Formula, Space group, Case, Theory, Remark, Result, lab value
SnGeSeTe, "R3m, rhombohedral", -, DFT (PBEsol), -, calculated max. energy gap near E_F 0.393 eV; calculated energy of the lowest unoccupied state relative to the highest occupied state 0.393 eV, -
Bi2Sb2Se3Te3, -, sheet, HSEsol, -, calculated max. energy gap near E_F 1.245 eV; calculated energy of the lowest unoccupied state relative to the highest occupied state 1.245 eV, -
Zn4TeSe3, P-43m, -, DFT (PBE), -, formation enthalpy -0.6 eV/atom, -
HfC, "P6₃/mmc, hexagonal", "(0001) slab, 11.6 Å slab", WC, -, calculated lowest direct bandgap 0.369 eV, -
InCs₆As₃, "P2₁/m, monoclinic", -, DFT (PBE), -, lattice constant a 10.83 angstrom; unit-cell parameter b 6.463 angstrom; c 12.47 angstrom; crystal density 4.415 g/cm^3; mean nearest-neighbor separation 3.283 angstrom; lattice angle β of the conventional cell 101.6 deg, "a = 10.469, b = 6.356, c = 12.208 Å (diffraction structure determination, on the paper's own axes)"
SnHfSe₄, "C2/m, monoclinic", "free-standing 2D crystal, 2-layer", DFT-LDA, -, DOS near E_F (about ±0.2 eV) 0.247 states/eV per atom, -
VHfSe₄, "C2/m, monoclinic", -, rev-vdW-DF2, -, lattice constant a 13.66 angstrom; unit-cell parameter b 3.561 angstrom; c 6.185 angstrom; crystal density 6.738 g/cm^3; mean nearest-neighbor separation 2.561 angstrom; lattice angle β of the conventional cell 116.7 deg, -
NbS₂, "R-3m, rhombohedral", -, DFT (PBEsol), -, DOS near E_F (about ±0.2 eV) 0.561 states/eV per atom; Fermi velocity averaged over the Fermi surface 4.606 10⁵ m/s, -
AlV₄C₃ MAX phase, "P6₃/mmc, hexagonal", "substitutional B on the C site (site 2 of 2), 16.7% B doping", DFT (PBE), -, "lattice constant a 2.927 angstrom; c 22.87 angstrom; ⟨d_NN⟩ (dopant site, 6-fold coordination) 2.129 angstrom; ΔV_atom/V_atom 0.888 %", -
CuIn5S4Se4, Cmm2, "neutral S vacancy (next to 1 Cu and 2 In), 28-atom cell, from the pure elements", DFT (PBE), -, energy of formation 1.7 eV, -
Pb₂Mg₂Ba, "P4/nmm, tetragonal", -, DFT (PBE), doubtful, DOS near E_F (about ±0.2 eV) 0.219 states/eV per atom, -
Ni₂AsI, "P-6m2, hexagonal", "(11-20) slab, 3.7 Å slab", DFT (PBEsol), -, vacuum work function 4.7 eV, -
WSSe, "R3m, rhombohedral", "free-standing 2D crystal, 3-layer", PBE+D3(BJ), -, calculated lowest direct bandgap 0.729 eV, "WSSe (alloy, P63/mmc): optical gap 1.77 eV (1 layer, micro-photoluminescence peak)"
chalcopyrite ZnSiP₂, "I-42d, tetragonal", -, PET-OMat-S (machine-learned potential), -, formation enthalpy -0.3 eV/atom, formation enthalpy -123.9 kJ/mol
WNbS₂Se₂, "Pmm2, orthorhombic", -, r2SCAN meta-GGA, doubtful: it includes the strain energy of another functional's geometry, formation enthalpy -0.9 eV/atom, -
Nb₂TaN₃, "R32, rhombohedral", -, DFT (PBE), -, lattice constant a 5.123 angstrom; c 8.664 angstrom; crystal density 10.34 g/cm^3; mean nearest-neighbor separation 2.231 angstrom; shortest interatomic distance d_min 2.230 angstrom, -
ReLiSrBaO₆, "F-43m, cubic", "substitutional Mo on the Re site, 1 in every 4 substituted", r2SCAN+rVV10, -, calculated max. energy gap near E_F 2.008 eV; calculated energy of the lowest unoccupied state relative to the highest occupied state 0.000 eV, -
MoTi, "Cmmm, orthorhombic", "(010) slab, 11.6 Å slab", DFT-LDA, doubtful: it includes the strain energy of another functional's geometry, E_surf 2.5 J/m2, -
PdTa₂S₆, "C2/m, monoclinic", "free-standing 2D crystal, 2-layer", rSCAN, -, vacuum work function 5.6 eV, -
La₂SrP₂Cl₂, "Cc, monoclinic", "neutral interstitial P, supercell of 28 atoms", DFT (PBEsol), -, calculated max. energy gap near E_F 0.508 eV; calculated energy of the lowest unoccupied state relative to the highest occupied state 0.000 eV, -
GeBi₄Te₇, "P-3m1, trigonal", "neutral vacant Te site (site 2 of 4), 36-atom supercell, referenced to the pure elements", rVV10, doubtful, energy of formation 2.0 eV, -
C49 TiSi₂, "Cmcm, orthorhombic", "(100) slab, 5.3 Å slab", DFT (PBEsol), -, E_surf 2.3 J/m2, -
SnTiS₄, "P-3m1, trigonal", -, optB86b-vdW, -, calculated max. energy gap near E_F 0.232 eV; calculated energy of the lowest unoccupied state relative to the highest occupied state 0.232 eV, -
MgSr₄Li, "I422, tetragonal", "substitutional Cu on the Li site, 1 in every 4 substituted", DFT (PBEsol), -, "lattice constant a 8.451 angstrom; c 6.990 angstrom; ⟨d_NN⟩ (dopant site, 10-fold coordination) 3.477 angstrom; ΔV_atom/V_atom -2.409 %", -
Al₅GaP₃As₃, "P3m1, trigonal", "substitutional Zn on the Al site (site 3 of 5), 1 in every 20 substituted", PET-OMat-S (machine-learned potential), -, ΔE_sub 1.0 eV, -
PdLi₂H₄, "I4/mmm, tetragonal", "(101) slab, 14.7 Å slab", DFT-LDA, -, electron affinity (EA) 4.2 eV, -
BaSrZrTiO6, Pmmm, -, rigid-ion Morse (force field), -, bulk modulus 172 GPa, -
bcc Ta, -, "(001) slab, 13.3 Å slab", DFT (PBEsol), -, DOS near E_F (about ±0.2 eV) 0.986 states/eV per atom, -
NbTaV₂O₈, "C222, orthorhombic", -, vdW-DF-cx, -, net magnetic moment μ 0.3 Bohr magnetons per atom, -
WSeTe, "P6₃mc, hexagonal", "free-standing 2D crystal, thickness 1 layer", r2SCAN+rVV10, doubtful, ionization potential 5.5 eV, -
AlInN₂, "P3m1, trigonal", -, DFT (PBE), -, lattice constant a 3.347 angstrom; c 16.41 angstrom; crystal density 5.314 g/cm^3; mean nearest-neighbor separation 1.992 angstrom; In–neighbour distance averaged over the 4 closest atoms 2.131 angstrom, -
NiCo₂VSi₂, "P2₁/m, monoclinic", -, DFT (PBEsol), -, calculated E_gap 0.0 eV, -